DFT results

r²SCAN gives CsRbK4Te2H2 in I4/mmm (-1.5% uniaxial strain along [110]) (remark: without LO-TO splitting) an ω_max(Γ) of 876 cm^-1.
HSE predicts that Co2FeSi in Fm-3m (-3.6% uniaxial strain along [001]) (remark: without LO-TO splitting) has an ω_max(Γ) of 343 cm^-1.
r²SCAN predicts that CaTiO3 in R-3 (on the lattice of CaZrO3) (remark: without LO-TO splitting) has an ω_max(Γ) of 646 cm^-1.
PET-OMAD-S (machine-learned potential) predicts that Sc2S3 in C2/c (remark: without LO-TO splitting) has an ω_max(Γ) of 354 cm^-1.
GGA-PBEsol predicts that tetragonal Mg2GeSe4 in I-42m (remark: without LO-TO splitting) has an ω_max(Γ) of 287 cm^-1.
r²SCAN gives rhombohedral MgIn2HfO6 in R3 (-1.5% [11-20] uniaxial strain) (remark: without LO-TO splitting) an ω_max(Γ) of 675 cm^-1.
GGA-PBEsol gives HfAuZn2 in F-43m (remark: without LO-TO splitting) an ω_max(Γ) of 164 cm^-1.
GGA-PBEsol predicts that Ti4CN2O in P2/m (remark: without LO-TO splitting) has an ω_max(Γ) of 685 cm^-1.
PET-OMat-S (machine-learned potential) predicts that tetragonal ZrAl2Mn3 in P4/mmm (remark: doubtful: it relaxed to a cell whose proportions differ from the given one's by over 8%; without LO-TO splitting) has an ω_max(Γ) of 300 cm^-1.
GGA-PBEsol predicts that tetragonal TaWCo6 in P4/mmm (remark: without LO-TO splitting) has an ω_max(Γ) of 283 cm^-1.
PET-OMat-S+D3(BJ) (machine-learned potential) gives LiHgI3 in C2/m (remark: without LO-TO splitting) an ω_max(Γ) of 254 cm^-1.
rVV10 gives rhombohedral ordered GaSe0.5S0.5 in R3m (+1% [1-100] uniaxial strain) (remark: without LO-TO splitting) an ω_max(Γ) of 321 cm^-1. In the lab, unstrained GaSe0.5S0.5 (alloy, layered hexagonal, P63/mmc) shows a highest zone-centre phonon of 340 cm⁻¹ (Raman spectroscopy).